According to PET-OMat-S (machine-learned potential), rock-salt yttrium monoarsenide (space group Fm-3m) has a v$_{L}$ (polycrystal) of 5.020 km s⁻¹, a v$_{t}$ (polycrystal) of 2.973 km s⁻¹ and an elastic-constant Debye temperature T$_{D}$ of 336.3 K. At the LAK level, Al1 B2 N2 P1 (space group P3m1) (+1.5% equibiaxial strain in (0001)) shows a V/N of 9.9 Å³/atom. At the PET-MAD-S 1.6 (machine-learned potential) level, hexagonal La2O3 (space group P-3m1) (-3.6% uniaxial strain along [0001]) shows a κ$_{l}$,avg (300 K) of 4.378 W/(m·K), a phonon thermal conductivity perpendicular to the c-axis at 300 K of 4.286 W/(m·K), a lattice thermal conductivity in the c direction at 300 K of 4.562 W/(m·K) and an isotropic average of the lattice thermal conductivity tensor at 300 K in the absence of isotopic disorder of 4.380 W/(m·K). At the PBEsol level, half-Heusler niobium iron antimonide shows a v$_{L}$ (polycrystal) of 5.841 km s⁻¹, a v$_{t}$ (polycrystal) of 3.148 km s⁻¹ and an elastic-constant Debye temperature T$_{D}$ of 406.8 K. In experiments on it, the Debye temperature is 375 K (polycrystal, calorimetric, C/T vs T² fit below 11 K).